EuRuAl3 [P4/mmm] by PBE+U -> maximum atom-resolved spin moment 6.670 μB
MnVFeO4 [C2/c] by r²SCAN -> maximum atom-resolved spin moment 3.960 μB
TiBiAl2O6 [R32] by HSE06 -> maximum atom-resolved spin moment 0.766 μB
LuNi3Ga2 [P-62m] by PBE -> maximum atom-resolved spin moment 0.000 μB
Hf2TiNbO8 [P2] by PBEsol -> maximum atom-resolved spin moment 0.413 μB
CaCoSiO4 [Pnma] by r²SCAN -> maximum atom-resolved spin moment 2.700 μB
BiMnCo2O6 [Cmcm] by PBE+U -> maximum atom-resolved spin moment 2.720 μB
Rb3VO3 [P21/c] by r²SCAN -> maximum atom-resolved spin moment 1.650 μB
LiFeP2O7 [P21], spins ferromagnetic by AM05 -> maximum atom-resolved spin moment 4.042 μB; vs expt.: LiFeP2O7 (P21): ordered moment = 4.6 μB (for Fe, at 1.5 K)
TlVW2O8 [Imma] by r²SCAN -> maximum atom-resolved spin moment 1.780 μB
Sr8CaEuSi6 [I4/m] by PBE+U -> maximum atom-resolved spin moment 6.760 μB
Y2FeCoO6 [P21/c] by r²SCAN -> maximum atom-resolved spin moment 3.990 μB
Mn3Sn [P63/mmc], -0.8% biaxial strain in the (0001) plane by PBEsol -> maximum atom-resolved spin moment 1.600 μB, energy relative to the unstrained structure 1.956 meV per atom, ⟨σ_∥⟩ (tension positive) -3.007 GPa; vs expt.: unstrained Mn3Sn (P63/mmc): ordered moment = 3 μB (for Mn, by neutron diffraction)
Hf3Co3Ge2Si [P-62m] by PBEsol (remark: doubtful) -> maximum atom-resolved spin moment 0.145 μB
Li2CoTiO4 [C2/m] by PBE -> maximum atom-resolved spin moment 2.468 μB
LiScMn2O4 [P4/nmm] by r²SCAN -> maximum atom-resolved spin moment 4.360 μB